Computed values

Q: What does r²SCAN give for TiMnO2Br2 (Pmm2) (remark: doubtful: it includes the strain energy of another functional's geometry)?
A: The E_f is -2.20 eV/atom.

Q: What does HSE06@PBE give for defect chalcopyrite CdAl2S4 (I-4) (at 2 GPa)?
A: The calculated direct gap E_g,dir is 4.131 eV.
Experiment gives CdAl2S4 (tetragonal, I-4) at ambient pressure a band gap of 4.2 eV (approximate).

Q: What does SevenNet-l3i5 (machine-learned potential) give for La2ZnSiO6 (P4/mmm)?
A: The incompressibility is 182 GPa.

Task: estimate the SevenNet-0 (machine-learned potential) result for V4N (Pm-3m) (remark: without LO-TO splitting).
Answer: highest phonon wavenumber at q = 0 (without LO–TO splitting) 529 cm-1

Q: What does MACE-MPA-0 (machine-learned potential) give for Cu2AuTi (P4/mmm) (-3% isotropic strain within the (001) plane)?
A: The E(ε) − E(0) is 7.747 meV atom⁻¹ and the average in-plane stress (tensile positive) is -2.511 GPa.

Task: estimate the r²SCAN result for HfP2S6 (Fdd2).
Answer: directional harmonic mean hole mass ⟨1/m_h*⟩⁻¹ 1.578 m₀

Q: What does GGA-PBE give for C3Hf3N8 (Imm2)?
A: The density of states within about 0.4 eV of the Fermi energy is 0.123 states/eV per atom.

Q: What does GGA-PBEsol give for Sb2WS6 (Aea2)?
A: The volumetric mass density is 4.973 g/cc, the average distance from each atom to its closest neighbor is 2.350 Å, the lattice constant a is 6.841 Å, the b-axis lattice constant is 18.33 Å, the c is 6.602 Å and the average first-shell bond length around the S site is 2.491 Å.

Task: estimate the LDA result for zinc-blende WC.
Answer: E_f 0.52 eV/atom
In the lab, WC (P-6m2) shows a formation enthalpy of -40.16 kJ/mol (powder, 298.15 K, combustion calorimetry).

Task: estimate the GGA-PBEsol result for β-Si3N4 (P6_3/m) (+1% isotropic strain within the (0001) plane) (remark: doubtful).
Answer: electron band mass 0.86 m₀
When Si3N4 (amorphous) is measured, the electron mass is 0.5 m_e (film, approximate value).

Q: What does LDA give for FeCuBaYO5 (P4mm)?
A: The volume per atom is 11.9 Å³/atom.

Q: What does MACE-MPA-0+D3(BJ) (machine-learned potential) give for SnZrS3Se (P3m1) (-3.6% (0001) biaxial strain, out-of-plane dimension fixed)?
A: The E(ε) − E(0) is 33.23 meV atom⁻¹ and the average in-plane stress (tensile positive) is -6.976 GPa.

Q: What does GGA-PBEsol give for a free-standing 2D crystal of MnP2GeS6?
A: The largest atomic spin magnetic moment is 4.085 μB.

Q: What does HSE06@PBE give for ordered Mg0.25Cd0.25Zn0.5Te (Cm) (+1.5% (001) biaxial strain, out-of-plane dimension fixed)?
A: The calculated band gap is 1.88 eV.

Task: estimate the GGA-PBEsol result for OsZrSr2O6 (P4/mmm).
Answer: density of states within about 0.2 eV of the Fermi energy 0.325 states/eV per atom, spin polarization P close to the Fermi level 3.17 % and largest atomic spin magnetic moment 0.195 μB

Task: estimate the GGA-PBEsol result for BiKO2 (R-3m).
Answer: calculated direct gap E_g,dir 1.642 eV

Task: estimate the GFN1-xTB (tight binding) result for ordered InP0.5As0.25Sb0.25 (Pmm2) (+2.25% strain along [010], no Poisson relaxation).
Answer: E(ε) − E(0) 3.747 meV atom⁻¹ and tension-positive uniaxial stress 1.863 GPa

Task: estimate the r²SCAN result for a free-standing 2D crystal of AsSb3Se3Te3 (remark: doubtful).
Answer: E_vac − E_CBM 4.68 eV

Q: What does r2SCAN+D4 give for NaMgSb (P4/nmm)?
A: The volume per atom is 27.0 Å³/atom.
As measured, it has a volume of 27.57 Å³/atom (diffraction).

Q: What does revPBE give for YGaO3 (R-3c)?
A: The electron band mass is 0.50 m₀.

Q: What does WC give for VS (R-3m)?
A: The magnetization M is 0.00 μ_B/atom.

Task: estimate the SCAN result for Ir2ReYSi2 (Cmmm) (remark: doubtful: it includes the strain energy of another functional's geometry).
Answer: E_f -0.76 eV/atom

Q: What does GGA-PBE give for a free-standing 2D crystal of NbHf3Se8?
A: The density of states within about 0.2 eV of the Fermi energy is 0.382 states/eV per atom.

Q: What does GGA-PBEsol give for MnN (P63mc) (+2% biaxial strain in the (0001) plane)?
A: The lattice constant a is 2.972 Å, the c is 5.052 Å, the volumetric mass density is 5.926 g/cc, the average distance from each atom to its closest neighbor is 1.830 Å, the minimum first-shell distance around Mn is 1.830 Å and the maximum first-shell Mn–neighbour separation r_max is 1.852 Å.